Calculated properties

| Formula | Space group | System | Functional | Result | experimental value |
|---|---|---|---|---|---|
| InSe | - | 2D slab, strained -1.5% along both in-plane axes | DFT-PBE | hole effective mass (harmonic mean over directions) 3.631 m_0; E_strained − E_unstrained 4.094 meV per atom; average in-plane stress (tensile positive) -1.034 N/m | - |
| WVS2Se2 | P-6m2 | - | PBE+D3(BJ) | cell volume per atom 18.1 A^3/atom | - |
| Bi4Sb | I4/mmm | - | PBE+D3 | electronic DOS in a window of about ±0.2 eV centered on the Fermi energy 0.621 states/eV per atom | - |
| PbI2 | - | 2D slab | DFT-r2SCAN | valence band maximum below the vacuum level 6.69 eV | - |
| ordered Ge0.75Si0.25 | C2/m | - | Tersoff (force field) | cell volume per atom 21.9 A^3/atom | - |
| PbCl2 | - | 2D slab, at the lattice parameters of PbBr2 | DFT-PBEsol | valence band maximum below the vacuum level 7.18 eV | - |
| AgCrS2 | R3m | -0.75% uniaxial strain along [1-100] | DFT-PBEsol | theoretical bandgap 0.45 eV | - |
| Ga2AlN3 | P63mc | - | DFT-HSE06 | theoretical bandgap 3.84 eV | Ga2AlN3 (alloy, P63mc): band gap = 4.09 eV (film, photoluminescence peak) |
| W2MoSi6 | C222 | - | revPBE | theoretical bandgap 0.00 eV | - |
| Pt3SSe5 | P3m1 | (0001)-plane biaxial strain: +3%, cell clamped out of plane | PBE+D3(BJ) | electronic DOS in a window of about ±0.2 eV centered on the Fermi energy 0.231 states/eV per atom; E_strained − E_unstrained 24.94 meV per atom; average in-plane stress (tensile positive) 6.763 GPa | - |
| Au3NaS2 | C2/m | - | DFT-r2SCAN | average Na-site bond length (9 nearest neighbors) 3.121 angstrom | - |
| Al3Sn | Cmmm | - | WC | electronic DOS in a window of about ±0.2 eV centered on the Fermi energy 0.455 states/eV per atom; Hill-averaged shear modulus GH 9.11 GPa; Young's modulus E in the Hill approximation 25.97 GPa; Poisson's ratio (Voigt–Reuss–Hill average) 0.425; speed of sound (longitudinal, polycrystalline) 4.049 km s⁻¹; vt (polycrystal) 1.460 km s⁻¹ | - |